| Crystal | Space group | Case | Functional | Remark | Result | experiment |
|---|---|---|---|---|---|---|
| Si9Ge3N16 | No. 1 | - | LDA | - | Si–neighbour distance averaged over the 4 closest atoms 1.730 Å | - |
| InCdScO4 | No. 160 | (11-20) surface plane, 6.8-Å-thick slab | LDA | - | mean distance to the closest neighbouring atom 2.048 Å; separation of the film's two opposite outermost atomic planes 5.583 Å; shortest interatomic distance d_min 1.917 Å | - |
| sodium hydride | No. 225 | (001) surface plane, 21.6-Å-thick slab | r2SCAN | doubtful: it includes the strain energy of another functional's geometry | specific surface energy 0.25 J m-2 | - |
| In2PSb | No. 160 | In-site Pb (Pb_In) (next to 1 P and 3 Sb), 1 out of 14 | PBEsol | doubtful | N(E) within ~0.4 eV of E_F 0.138 states/eV per atom | - |
| boron phosphide | No. 194 | two-dimensional (2D) nanosheet, 2 layers thick | LDA | - | calculated lowest direct band-gap energy E_dir 0.361 eV | BP (F-43m): smallest direct gap 4.25 eV (film, photo- and electroreflectance) |
| L12 PdCu3 | - | - | PBE | - | N(E) within ~0.4 eV of E_F 0.365 states/eV per atom; ħω_p (directional average) 6.835 eV; mean ρ_0 × λ over crystal directions 8.244 10⁻¹⁶ Ω m²; mixing energy relative to Pd and Cu in the Fm-3m structure -103.9 meV atom⁻¹ | - |
| WMo | C2/m | neutral W vacancy (next to 2 Mo and 6 W), 24-atom cell | PBEsol | - | N(E) within ~0.4 eV of E_F 0.585 states/eV per atom | - |
| CdI2-type magnesium iodide | - | two-dimensional (2D) nanosheet, 2 layers thick | LDA | - | electron affinity 2.78 eV | - |
| AlGaAsSb | No. 156 | neutral Sb interstitial (Sb_i), 36-atom supercell, -2% in-plane biaxial strain, (0001)-oriented in the ordered crystal's frame | LDA | - | calculated ε(lowest unoccupied) − ε(highest occupied) 0.000 eV | - |
| Sn2CuPt | No. 58 | (010) surface plane, 10.5-Å-thick slab | PBE | - | N(E) within ~0.2 eV of E_F 0.558 states/eV per atom | - |
| HfNI | - | Te substituting for I in a sheet, 1 in 8 | PBE | - | a 3.694 Å; thickness between the outermost atoms 7.058 Å; average bond length at the dopant site (12 nearest neighbors) 3.471 Å; relative change in area per atom -1.205 % | - |
| VNbIn2O6 | No. 148 | - | PBEsol | - | N(E) within ~0.4 eV of E_F 0.459 states/eV per atom; spin polarization near E_F 24.46 %; largest single-site spin moment (m_max) 1.422 μ_B | - |